DFT results

LDA predicts that jacutingaite (Pt₂HgSe₃) has a cell length a of 7.345 Å, a cell parameter along the c axis of 5.199 Å, a crystallographic density Dx of 11.32 g/cm^3 and an average nearest-neighbor distance of 2.512 Å. In experiments on it, a = 7.348, c = 5.295 Å (powder X-ray diffraction) and the density is 10.9 g/cm³ (jacutingaite, synthetic). GW (G₀W₀@PBE) gives rock-salt NaF (Fm-3m) (+2% biaxial strain in the (111) plane) a calculated band gap of 10.21 eV. As measured, unstrained NaF (NaCl structure, Fm-3m) has a band gap of 11.6 eV.